DFT results

ordered In$_{0.5}$Ga$_{0.5}$P$_{0.5}$Sb$_{0.5}$ [R3m, No. 160] by PBE → volume 28 Å³/atom
MoO$_{2}$ [I4/m, No. 87] by PBE → volume 15 Å³/atom [experiment: MoO2 (P21/c): volume 10.96 Å³/atom (diffraction)]
TiCrSn [Pnma, No. 62] by PBE → volume 17 Å³/atom
ordered GaTe$_{0.5}$Se$_{0.5}$ [P3m1, No. 156], (0001) in-plane biaxial strain of +0.8% by PBE+D3(BJ) → volume 27 Å³/atom
ZrTe [Fm-3m, No. 225] by MACE-MPA-0 (machine-learned potential) → volume 26 Å³/atom [experiment: ZrTe (P-6m2): volume 23.63 Å³/atom (diffraction)]
Sr$_{4}$Bi$_{3}$ [I-43d, No. 220], +1.2% axial strain in the [111] direction by PBE → volume 39 Å³/atom [experiment: unstrained Sr4Bi3 (I-43d): volume 36.81 Å³/atom (diffraction)]
Cu2MnSnTe4 [I-42m] by r2SCAN → volume 29 Å³/atom
Si$_{2}$GeC [P-4m2, No. 115], +0.8% axial strain in the [110] direction by PBEsol → volume 15 Å³/atom
ordered CdTe$_{0.75}$S$_{0.25}$ [Cm, No. 8] by Stillinger-Weber (force field) → volume 32 Å³/atom
ScOBiS2 [P4/nmm] by MACE-MPA-0+D3(BJ) (machine-learned potential) → volume 19 Å³/atom
B4 MgO, (11-20) in-plane biaxial strain of -1.5% by SCAN → volume 11 Å³/atom [experiment: unstrained MgO (Fm-3m): volume 9.34 Å³/atom (296 K, diffraction)]
PdNi$_{3}$Ge$_{4}$ [Pm, No. 6], at p = 15 GPa by PBEsol → volume 13 Å³/atom
SnGe [F-43m] by GFN1-xTB (tight binding) → volume 28 Å³/atom
L12 VPd$_{3}$ by PBEsol → volume 14 Å³/atom [experiment: VPd3 (I4/mmm): volume 14.34 Å³/atom (diffraction)]
YSc$_{2}$InN$_{4}$ [P4mm, No. 99] by PBE → volume 13 Å³/atom
ordered FeSn$_{0.25}$Ge$_{1.75}$ [Amm2, No. 38] by SevenNet-l3i5 (machine-learned potential) → volume 15 Å³/atom